| Crystal | Symmetry | System | Method | Remark | Result | observed |
|---|---|---|---|---|---|---|
| Zn2PBr | P3m1 | atomically thin sheet, 1 monolayer | PBEsol+D3(BJ) | doubtful | E_vac − E_CBM 3.87 eV | - |
| BiSbTe3 | R3m | atomically thin sheet, 1 monolayer | PBE+D3(BJ) | - | E_vac − E_CBM 4.22 eV | - |
| yttrium niobate (YNbO4) | P21 | neutral vacant Nb site (Va_Nb), 24-atom simulation cell | SCAN | - | total spin magnetic moment of the cell 2.997 μB; largest on-site spin moment 0.605 μB | - |
| Ni3Sn2Sb2 | C2/m | (001) surface, 10.4 Å film | PBE | - | DOS near EF (about ±0.2 eV) 0.538 states/eV per atom | - |
| Cd3SSeTe | P3m1 | neutral interstitial Se (Se_i), 24-atom cell, μi = μi(pure element) | PBEsol+D3(BJ) | doubtful: it includes the strain energy of another functional's geometry | E_f 0.61 eV | - |
| InAlO3 | R3c | - | r2SCAN | - | me* 0.32 m_0 | - |
| ordered PtS0.5Se1.5 | Cm | (010) slab, 3.7 Å thick film | PBEsol | - | valence band maximum below the vacuum level 5.04 eV | - |
| Ga3PAs2 | Imm2 | (010) surface, 5.9 Å film | HSE06@PBE | - | E_vac − E_CBM 4.64 eV | - |
| Mn3Ge | Pm-3m | (111) slab, 6.2 Å thick film | WC | doubtful: it includes the strain energy of another functional's geometry | γ_surf 2.09 J/m2 | - |
| ordered Ta0.6Nb0.4 | C2/m | (001) slab, 5.1 Å thick film | PBE | doubtful: it includes the strain energy of another functional's geometry | γ_surf 2.44 J/m2 | - |
| Pb3S2Te | P-3m1 | substitutional Cl on the Te site (Cl_Te), substitution level 1/4 | r2SCAN | - | energy of substitution -0.55 eV | - |
| C | Ia-3 | Al substituting for C, 1 in 32 | PBEsol | - | total spin magnetic moment of the cell 0.967 μB; largest on-site spin moment 0.257 μB | - |
| TiVO4 | Cmmm | (100) slab, 6.4 Å thick film | PBEsol | doubtful | DOS near EF (about ±0.2 eV) 0.225 states/eV per atom; DOS spin polarization near EF 93.93 % | - |
| ZrTi2N3 | Immm | - | PET-OMAD-S (machine-learned potential) | - | Hill shear modulus 140.0 GPa; Hill-averaged Young's modulus 355.7 GPa; maximum zone-centre vibrational frequency of the computational cell 587.0 cm-1; excess enthalpy over a mechanical mixture of Fm-3m ZrN and Fm-3m TiN 53.40 meV atom⁻¹; Poisson's ratio νH in the Hill approximation 0.270; vL (polycrystal) 8.455 km s⁻¹ | - |
| Cu15Al4 | P4/mmm | Zn substituting for Al (site 2 of 2), 12.5% Zn | r2SCAN | - | DOS near EF (about ±0.4 eV) 0.300 states/eV per atom | - |
| gallium antimonide (GaSb) | - | neutral interstitial Ga (Ga_i), Sb-rich limit, 32-atom supercell | r2SCAN | doubtful | E_f 2.36 eV | - |
| AlTaCSi | R3m | (11-20) slab, 7.6 Å thick film | AM05 | doubtful: it includes the strain energy of another functional's geometry | γ_surf 2.18 J/m2 | - |
| GaAlO3 | R3c | neutral Ga-on-Al antisite defect (Ga_Al), 40-atom cell, μi = μi(pure element) | PBE | doubtful: it includes the strain energy of another functional's geometry | E_f 3.20 eV | - |
| P-gold(I) bromide | - | - | rev-vdW-DF2 | doubtful | unit-cell parameter c 12.63 Å | a = 4.296, c = 12.146 Å (diffraction) |
| In3Al2GaS3Se3 | Cm | - | PBE+D3(BJ) | - | mean atomic volume 25.2 Å³ per atom | - |
| alumina (Al2O3) | R3m | - | LDA | - | theoretical widest band gap in the vicinity of the Fermi level 4.211 eV; theoretical occupied-unoccupied gap 4.211 eV | Al2O3 (hR10, R-3c): band gap = 8.7 eV (ceramic, >99% purity) |
| In4Al3GaO12 | R3 | - | PBE | - | ΔHf -2.06 eV atom⁻¹ | - |
| ordered CdCl1.5Br0.5 | P3m1 | substitutional O on the Br site (O_Br), substitution level 1/4 | LDA | doubtful: it includes the strain energy of another functional's geometry | energy of substitution 1.86 eV | - |
| ordered Sc0.75Al0.25N | R-3m | (11-20) slab, 4.6 Å thick film | HSE06 | - | E_vac − E_CBM 2.86 eV | - |
| 211 MAX phase Nb2AlC | - | substitutional W on the Nb site (W_Nb), substitution level 1/16 | r2SCAN | - | lattice parameter a 3.100 Å; unit-cell parameter c 13.90 Å; avg. dopant–NN distance (3 neighbors) 2.133 Å; relative change in volume per atom -0.675 % | - |
| CaGa3Si | I4mm | (100) slab, 9.0 Å thick film | PBE | - | avg. NN distance rNN 2.676 Å; distance between the top and bottom atomic planes of the slab 7.042 Å; shortest interatomic distance 2.455 Å | - |
| B2 PdCu | - | (110) slab, 8.5 Å thick film | LDA | - | electron work function 5.36 eV | - |
| PtPdTe2Se2 | Pm | sheet, 1 layer | PBE+D3(BJ) | doubtful | E_vac − E_CBM 5.00 eV | - |
| zinc-blende BeS | F-43m | (110) surface, 15.5 Å film | WC | - | E_vac − E_CBM 2.23 eV | - |
| WMo2 | Fmmm | (010) slab, 8.9 Å thick film | PBEsol | - | DOS near EF (about ±0.2 eV) 0.901 states/eV per atom | - |
| monoclinic zinc tungstate | - | (001) slab, 10.0 Å thick film | HSE06@PBE | - | E_vac − E_CBM 3.83 eV | - |
| columbite titanium dioxide | - | (100) slab, 11.3 Å thick film | PBE | - | valence band maximum below the vacuum level 7.73 eV | TiO2 (anatase, I41/amd): ionisation energy = 7.3 eV (valence band maximum relative to vacuum) |